DFT results

[HSE06] MgCuSb [P63mc], (10-10) face, 3.7 Å slab: electronic density of states near the Fermi level (within about 0.2 eV) = 0.205 states/eV per atom
[DSH] ordered Mg0.5Cd0.5I2 [R-3m], In substitutional on Cd (InCd), 1 in every 4 substituted (remark: doubtful): calculated width of the largest electronic gap close to EF = 1.587 eV
[LDA] K2CaSnO4 [P2/m], neutral K vacancy (site 1 of 2), 32-atom cell (remark: doubtful: the moment doesn't fit the electron count, so bands are partly filled on this k-mesh): total spin magnetic moment of the cell = 0.888 μB, largest local spin magnetic moment μ_spin = 0.096 μB
[SevenNet-0 (machine-learned potential)] Ta3WRu2 [P4/mmm], neutral vacancy on the Ru sublattice (VRu), relative to the pure elements, supercell of 24 atoms: energy of formation = 2.0 eV
[HSE06] YMnFeGe2, slab model of the (100) surface, approximately 8 Å thick, with Cu on the outermost Mn sites (remark: doubtful): electron work function = 4.1 eV
[PBEsol] TiNb2C2 [C2/c]: ΔHf = -0.7 eV per atom
[r2SCAN] ordered CdSe0.2Te0.8 [I-4m2], (1 0 0) face, 6.8 Å slab: specific surface energy = 0.3 J/m2
[PBEsol] Al7N2As5 [Cm], Si substitutional on As (SiAs) (site 3 of 3), 1 in every 10 substituted (remark: doubtful: it relaxed to a cell whose proportions differ from the given one's by over 8%): substitutional energy = 1.7 eV
[LDA] ScPd2Ni [P4/mmm], neutral Pd-on-Sc antisite defect (PdSc), simulation box of 32 atoms: electronic density of states near the Fermi level (within about 0.4 eV) = 1.020 states/eV per atom, spin polarization ratio near the Fermi energy = -9.50 %, largest local spin magnetic moment μ_spin = 0.158 μB
[r2SCAN] AgAlO2 [P63/mmc], Fe substituting for Ag, 1 in 8: total spin magnetic moment of the cell = 3 μB, largest local spin magnetic moment μ_spin = 2.922 μB
[optB88-vdW] Ag2ZnSiS4 [Pmn21], (0 1 0) face, 13.8 Å slab: ionization energy = 5.3 eV
[r2SCAN] Ba3Sc2TaO9 [P-3m1]: electronic density of states near the Fermi level (within about 0.4 eV) = 0.550 states/eV per atom
[HSE06] TeO3 [R-3c]: calculated width of the largest electronic gap close to EF = 2.868 eV, calculated HOMO-LUMO gap = 2.868 eV [observed: band gap = 3.25 eV (VF3-type rhombohedral (phase I, beta-TeO3), powder)]
[HSE12s] ScHfCo4 [F-43m], neutral Co vacancy, 24-atom cell: electronic density of states near the Fermi level (within about 0.4 eV) = 0.421 states/eV per atom, spin polarization ratio near the Fermi energy = 14.72 %, total spin magnetic moment of the cell = 19.92 μB, largest local spin magnetic moment μ_spin = 2.001 μB
[r2SCAN] ordered Ba0.5Ca0.5Au [Fm-3m], neutral Au-on-Ca antisite defect (AuCa), simulation box of 32 atoms: electronic density of states near the Fermi level (within about 0.4 eV) = 0.589 states/eV per atom
[PET-MAD-S 1.6 (machine-learned potential)] CsRbH2Cl4 [I422]: volume per atom = 28 A^3/atom
[SevenNet-l3i5 (machine-learned potential)] Y4Ni3PdAs4 [Pmm2]: shear modulus (VRH average) = 38.56 GPa, polycrystalline Young's modulus (Hill) = 103.5 GPa, maximum zone-centre vibrational frequency of the computational cell = 270.5 cm⁻¹, polycrystalline Poisson's ratio ν (Hill average) = 0.342, longitudinal sound speed in the polycrystalline material = 4.862 km/s, aggregate shear-wave velocity VS = 2.380 km/s
[HISS] La5YSb6 [C2/m]: calculated band gap = 0.0 eV
[r2SCAN] SnSi4 [C2/c]: calculated width of the largest electronic gap close to EF = 0.221 eV, calculated HOMO-LUMO gap = 0.221 eV
[r2SCAN] ordered Si0.5Ge0.5 [P-6m2], As substitutional on Ge (AsGe) (site 1 of 3), 1 in every 24 substituted: unit-cell parameter a = 3.908 angstrom, cell parameter along the c axis = 19.36 angstrom, average of the 4 shortest interatomic distances from the doping site = 2.468 angstrom, ΔV_atom/V_atom = 0.140 %
[SOGGA] La4Te2SeS [P2/m]: electronic density of states near the Fermi level (within about 0.4 eV) = 0.501 states/eV per atom
[HSE06] SrCoSeO6 [P312]: magnetic moment = 0.1 Bohr magnetons per atom
[BLYP] ScAu5 [C2/m]: calculated band gap = 0.0 eV
[PBEsol] SrSnO3 [P21/m], H substituting for O (site 2 of 3), 1 in 18: calculated width of the largest electronic gap close to EF = 1.395 eV, calculated HOMO-LUMO gap = 0.119 eV [observed: undoped SrSnO3 (Pnma): band gap = 3.93 eV]
[MS-PBEl] Pd9Al2Bi [P4/mmm], Sn substitutional on Bi (SnBi), 1 in every 4 substituted: electronic density of states near the Fermi level (within about 0.4 eV) = 0.538 states/eV per atom
[WC] HfZr3CN3 [Pm-3m], neutral N-on-C antisite defect (NC), simulation box of 32 atoms: electronic density of states near the Fermi level (within about 0.4 eV) = 0.312 states/eV per atom
[SCAN+rVV10] SrMg5SeS5 [P1]: calculated band gap = 3.5 eV
[r2SCAN+D4] Al2PAs [R-3m], (11-20) surface, 7.2 Å film: specific surface energy = 0.8 J/m2
[AM05] YSc5S6 [C2/m], (010) surface, 16.5 Å film: calculated band gap = 0.0 eV
[SG4] Sc2Hf3N4 [P-3m1]: electronic density of states near the Fermi level (within about 0.2 eV) = 0.336 states/eV per atom
[r2SCAN+SOC] Sr5As3 [P63/mcm], La substitutional on Sr (LaSr) (14-fold site), 1 in every 30 substituted: electronic density of states near the Fermi level (within about 0.4 eV) = 0.252 states/eV per atom
[BEEF-vdW] TaV2SnS8 [P2/m]: magnetic moment = 0.2 Bohr magnetons per atom